In3Sc2Y3 (space group P63/mcm) | r²SCAN | magnetization M 0.11 μB/atom
Tl2CaF4 (space group I4/mmm) | r²SCAN | high-frequency dielectric constant ε_∞ 3.29 | minimum optical vibrational frequency 41 cm⁻¹ | highest vibrational frequency 416 cm⁻¹
MoGeSi (space group Cmcm) | r²SCAN | mean atomic volume 14.2 A^3/atom
ZnAl2Se4 (space group Fd-3m) | r²SCAN+rVV10 | calculated bandgap energy 2.08 eV; vs measured: ZnAl2Se4 (I-4): band gap = 3.52 eV (at 13 K, by optical spectroscopy, on a single crystal)
TlAlS2 (space group I4/mcm) | HSE06 | calculated bandgap energy 1.23 eV
K2BaTa2O7 (space group I4/mmm) | r²SCAN | mean atomic volume 14.7 A^3/atom
NbPaK2O6 (space group Fm-3m) | r²SCAN+rVV10 | heat of formation -3.12 eV atom⁻¹
AgPt5P (space group P4/mmm) | r²SCAN | mean atomic volume 15.5 A^3/atom
SiAsH (space group Cmc21) | r²SCAN+rVV10 | heat of formation -0.07 eV atom⁻¹
RbGeBr3 (space group R3m) | DD-RSH-CAM with spin-orbit coupling | calculated bandgap energy 1.61 eV; vs measured: RbGeBr3 (perovskite): band gap = 2.74 eV
InNbTi (space group P63/mmc) | r²SCAN | heat of formation -0.19 eV atom⁻¹
GeSb (space group Fm-3m) | r²SCAN | density ρ 6.72 g/cc | formation energy ΔE_cp relative to the most competing phases 204 meV per atom | cohesive energy 3.01 eV atom⁻¹ | DOS at the Fermi level 0.44 per eV per atom
AgK2P (space group Cmcm) | r²SCAN | high-frequency dielectric constant ε_∞ 5.96
C14 Laves phase Cu3Mg2Si | r²SCAN | magnetization M 0.00 μB/atom
Ir2BaP2 (space group I4/mmm) | r²SCAN | degree of current spin polarization (negative when minority-spin dominated) 0.0 %
SeIBr (space group Cm) | r²SCAN+rVV10 | heat of formation 0.03 eV atom⁻¹
Ti2BiTlO6 (space group P4/mmm) | r²SCAN+rVV10 | heat of formation -2.41 eV atom⁻¹
Ga (space group Cmcm) | r²SCAN | mean atomic volume 18.1 A^3/atom; vs measured: volume = 18.68 Å³/atom (257 K, diffraction)
MoTi3Y2O12 (space group P21) | r²SCAN | magnetization M 0.00 μB/atom
LuCuB4 (space group Cmmm) | r²SCAN | heat of formation -0.42 eV atom⁻¹
tetragonal SiS2 (space group I-42d) | r²SCAN+rVV10 | calculated smallest direct band-gap energy E_g,dir 3.48 eV
FeNiSb2 (space group P-3m1) | r²SCAN | √⟨v_F²⟩ 4.80 10⁵ m/s
Pb3Te2I2 (space group R-3m) | r²SCAN | r2SCAN electronic dielectric constant 11.15
Tc3Re (space group Pm-3m) | LDA | spin-fluctuation repulsion μ_s 0.18